Computed values

RhGeO4 (Cmmm, #65), +1% uniaxial strain parallel to [010] by MACE-MPA-0 (machine-learned potential) => min. optical phonon freq. at Γ (imag. as negative) 83.23 cm^-1
Be2Zn3Se3Te2 (R3m) by r2SCAN => min. optical phonon freq. at Γ (imag. as negative) 38.44 cm^-1
full-Heusler GaRu2Nb by SevenNet-l3i5 (machine-learned potential) => min. optical phonon freq. at Γ (imag. as negative) 141.2 cm^-1
ordered In0.5Al0.5S (C2/c, #15) by PBEsol => min. optical phonon freq. at Γ (imag. as negative) 25.07 cm^-1
ZrHfS3Se (Pm, #6), -1% uniaxial strain parallel to [001] by r²SCAN+D3(BJ) => min. optical phonon freq. at Γ (imag. as negative) 66.19 cm^-1
15R-silicon carbide, pressure: 20 GPa by r2SCAN => min. optical phonon freq. at Γ (imag. as negative) 171.2 cm^-1, one-third of the trace of the high-frequency dielectric tensor 6.446, static refractive index n(0) averaged over directions 2.539, Δn (ne − no) 0.045; vs experiment: SiC (15-layer polytype, R3m): size of the birefringence = 0.0474 (doped, at 584 nm, interference fringes in a prism); SiC (15R, R3m) at ambient pressure: electronic permittivity = 6.52 (in the basal plane, 300 K), refractive index = 2.69 (at 589.5 nm, along c, 300 K)
Pb2Ba (P-3m1, #164) by r2SCAN => min. optical phonon freq. at Γ (imag. as negative) 75.12 cm^-1
MgB2SiO6 (R-3, #148) by PBEsol => min. optical phonon freq. at Γ (imag. as negative) 284.7 cm^-1, one-third of the trace of the high-frequency dielectric tensor 3.187, static refractive index n(0) averaged over directions 1.785, Δn (ne − no) -0.111
MoN2F4 (P-1, #2), -1.6% uniaxial strain parallel to [100] by r²SCAN+rVV10 => min. optical phonon freq. at Γ (imag. as negative) 31.67 cm^-1
AlV3Nb2 (R-3m, #166), (11-20) biaxial strain, ε = +1.2% by PBEsol => min. optical phonon freq. at Γ (imag. as negative) 136.3 cm^-1
Al2ScGaN4 (R3m) by PBEsol => min. optical phonon freq. at Γ (imag. as negative) 130.9 cm^-1, one-third of the trace of the high-frequency dielectric tensor 7.285, isotropic average of the lattice thermal conductivity tensor at 300 K 10.67 W m-1 K-1, κL (⊥ c, 300 K) 12.75 W m-1 K-1, directionally averaged lattice thermal conductivity at 300 K without isotope scattering 10.71 W m-1 K-1, static refractive index n(0) averaged over directions 2.699
ordered Hf0.25Zr0.75Cl2 (R3m, #160) by SevenNet-0+D3(BJ) (machine-learned potential) => min. optical phonon freq. at Γ (imag. as negative) 43.65 cm^-1
ordered Ca0.25Sr0.75S (P4/mmm, #123) by SevenNet-l3i5 (machine-learned potential) => min. optical phonon freq. at Γ (imag. as negative) 59.07 cm^-1
Mo2WS4Te2 (Cm, #8), -1% uniaxial strain parallel to [010] by PET-OMat-S+D3(BJ) (machine-learned potential) => min. optical phonon freq. at Γ (imag. as negative) 78.79 cm^-1
Ni2PdGe4 (R-3m, #166) by HSE06 => min. optical phonon freq. at Γ (imag. as negative) 78.43 cm^-1
FrCdCl3 (P63/mmc) by r2SCAN => min. optical phonon freq. at Γ (imag. as negative) 24.33 cm^-1, one-third of the trace of the high-frequency dielectric tensor 2.882, static refractive index n(0) averaged over directions 1.698, Δn (ne − no) 0.053